DFT results

According to optB88-vdW, the V_Cl⁰ defect (site 2 of 2) in monoclinic Mn2Cl2BrI (Cm) (pure-element reservoirs, 24-atom supercell) (remark: doubtful: it includes the strain energy of another functional's geometry) has a formation energy of 3.9 eV.
According to rMS-RPBEl, orthorhombic La2Al2Ge(1 0 0) (Cmcm) (film thickness 8.2 Å) (remark: doubtful: it includes the strain energy of another functional's geometry) has a surface energy of 0.9 J/m².
According to PBEsol, trigonal Mg3RhCu2(10-10) (P-3m1) (film thickness 11.4 Å) has a surface energy of 1.3 J/m².
At the BLYP level, monoclinic SrCa2Zn9 (C2/m) shows a density of states within about 0.4 eV of the Fermi level of 0.430 states/eV per atom.
At the r²SCAN level, monoclinic Au7Ag5(0 1 0) (C2/m) (film thickness 4.3 Å) shows a surface energy of 1.1 J/m².
At the r²SCAN+SOC level, C substituting for N (site 2 of 8) in Hf3Zr4TiN8 (P3m1) (12.5% C) shows a density of states within about 0.4 eV of the Fermi level of 0.248 states/eV per atom.
At the r²SCAN+rVV10 level, monoclinic NiWO4 (P2/c) (remark: not the ground state) shows a largest spin moment on one atom of 1.671 μB. Experimentally, NiWO4 (P2/c) has an ordered moment of 2.25 μB (single crystal, for Ni, single-crystal neutron diffraction).
According to PBEsol, the (100) surface of Fe2Co3Ni4 (C2/m) (10.0 Å film) has a magnetic moment of 1.5 μB per atom.